First-principles data

formula; space group; functional; calculated band gap Eg [eV]; measured
chalcopyrite AlAgSe₂; -; r²SCAN+rVV10; 1.77; band gap = 2.55 eV
LaRhO3; Pnma; r²SCAN; 0.84; band gap = 1.6 eV
orthorhombic Ir₂Mg₃P₂; Immm, No. 71; r²SCAN; 0.00; -
Sr2CaLa2Ti3O12; P1; r²SCAN; 2.94; -
orthorhombic WSnO₄; Pna2₁, No. 33; DD-RSH-CAM with spin-orbit coupling; 2.35; WSnO4 (β, cubic, P213): band gap = 2.6 eV
monoclinic TeSe₂; C2, No. 5; rev-vdW-DF2; 0.23; -
Sr2AuSb; Fm-3m; r²SCAN+rVV10; 0.81; -
orthorhombic Sc₂SrO₄; Pnma, No. 62; DD-RSH-CAM with spin-orbit coupling; 6.53; -